DFT results

optB88-vdW run on V4W3 [I4/mmm] finished: DOS within ~0.2 eV of EF = 0.992 states/eV per atom
LDA run on Ni3Cu4 [C2/m], (100) surface, 12.3 Å film finished: DOS within ~0.2 eV of EF = 0.922 states/eV per atom
r²SCAN run on WTiSi2 [Pmn21], (100) surface, 7.9 Å film finished: DOS within ~0.2 eV of EF = 0.644 states/eV per atom
r²SCAN run on MgTaRu2 [Fm-3m], (110) surface, 4.4 Å film finished: DOS within ~0.2 eV of EF = 1.270 states/eV per atom
LDA run on Ca3Pd2Au [P4/mmm], (110) surface, 9.9 Å film (remark: doubtful) finished: DOS within ~0.2 eV of EF = 0.328 states/eV per atom
v2-sregTM run on CsF2, (001) film, about 11 Å thick, with Br for the outermost F (remark: doubtful: the average over energy may be far from the value at the Fermi level itself, and can even change the other way) finished: DOS within ~0.2 eV of EF = 1.519 states/eV per atom
GGA-PBEsol run on Fe8N(101) surface [I4/mmm], slab thickness = 12.4 Å finished: DOS within ~0.2 eV of EF = 0.872 states/eV per atom, spin polarization near the Fermi level = -19.94 %, maximum local spin moment = 2.869 μB
r2SCAN+SOC run on LaCuIn [P-62m], (10-10) surface, 6.4 Å film finished: DOS within ~0.2 eV of EF = 0.930 states/eV per atom
HSE run on Y3Cu4Zn2(010) surface [C2/m], slab thickness = 6.4 Å finished: DOS within ~0.2 eV of EF = 0.476 states/eV per atom
r2SCAN+rVV10 run on RuNi4Al5 [P4/mmm], (101) surface, 11.4 Å film finished: DOS within ~0.2 eV of EF = 0.549 states/eV per atom
HSE run on Co2NiAl5 [I4mm] finished: DOS within ~0.2 eV of EF = 0.383 states/eV per atom
r²SCAN run on SrAuAg [P-6m2], (11-20) surface, 11.8 Å film (remark: doubtful) finished: DOS within ~0.2 eV of EF = 0.265 states/eV per atom
HSE run on HfWN [P3m1] finished: DOS within ~0.2 eV of EF = 0.252 states/eV per atom, mean carrier speed at the Fermi energy = 7.593 10⁵ m/s
PBEsol+SOC run on hcp Co [P63/mmc] finished: DOS within ~0.2 eV of EF = 0.861 states/eV per atom, maximum local spin moment = 1.551 μB, largest absolute orbital contribution to an atom's magnetic moment = 0.067 μB [experiment: ordered moment 1.71 μB (powder, for Co)]
mBEEF run on Pt3Sn4(001) surface [C2/m], slab thickness = 5.4 Å (remark: doubtful) finished: DOS within ~0.2 eV of EF = 0.645 states/eV per atom
rVV10 run on ScGeSe3 [Cmc21] finished: DOS within ~0.2 eV of EF = 0.337 states/eV per atom
r2SCAN+rVV10 run on Y5CS5 [C2/m], (100) surface, 17.2 Å film finished: DOS within ~0.2 eV of EF = 0.243 states/eV per atom
r2SCAN+D3(BJ)-ATM run on RuPt(110) surface [P4/nmm], slab thickness = 7.6 Å finished: DOS within ~0.2 eV of EF = 1.121 states/eV per atom
r2SCAN+SOC run on TiIrGe [P-6m2], (11-20) surface, 10.6 Å film finished: DOS within ~0.2 eV of EF = 0.857 states/eV per atom
r2SCAN+rVV10 run on Pd4NiIn5(110) surface [P4/mmm], slab thickness = 6.8 Å finished: DOS within ~0.2 eV of EF = 0.501 states/eV per atom
HISS run on Hf6Sn2Ge, (10-10) film, about 13 Å thick (on the ordered crystal's own axes) finished: DOS within ~0.2 eV of EF = 0.433 states/eV per atom
r²SCAN run on Pt3Cu [R-3m] finished: DOS within ~0.2 eV of EF = 1.119 states/eV per atom, mean carrier speed at the Fermi energy = 4.291 10⁵ m/s
rev-vdW-DF2 run on MoPt2(100) surface [Immm], slab thickness = 6.9 Å finished: DOS within ~0.2 eV of EF = 1.119 states/eV per atom
mTASK run on L12 Pt3Sn(111) surface, slab thickness = 4.6 Å finished: DOS within ~0.2 eV of EF = 0.950 states/eV per atom
r²SCAN run on La2Rh(11-20) surface [R-3m], slab thickness = 4.2 Å finished: DOS within ~0.2 eV of EF = 1.474 states/eV per atom
HISS run on TiTaPtAl3(010) surface [Amm2], slab thickness = 11.6 Å finished: DOS within ~0.2 eV of EF = 0.344 states/eV per atom
optB86b-vdW run on TiCoAl(110) surface [Cmcm], slab thickness = 10.9 Å finished: DOS within ~0.2 eV of EF = 0.955 states/eV per atom
HSE run on Zr2IrPtSi2(100) surface [Pmn21], slab thickness = 3.9 Å (remark: doubtful: the average over energy may be far from the value at the Fermi level itself, and can even change the other way) finished: DOS within ~0.2 eV of EF = 0.702 states/eV per atom
r²SCAN run on BaPd2Ga(11-20) surface [R-3m], slab thickness = 4.4 Å (remark: doubtful) finished: DOS within ~0.2 eV of EF = 0.640 states/eV per atom
LDA run on TiTaC2(10-10) surface [P-3m1], slab thickness = 8.9 Å finished: DOS within ~0.2 eV of EF = 0.333 states/eV per atom
HISS run on HfCoSi(100) surface [P4/nmm], slab thickness = 5.5 Å finished: DOS within ~0.2 eV of EF = 0.522 states/eV per atom
vdW-DF-cx run on TiPd4(110) surface [I4/m], slab thickness = 13.1 Å finished: DOS within ~0.2 eV of EF = 0.896 states/eV per atom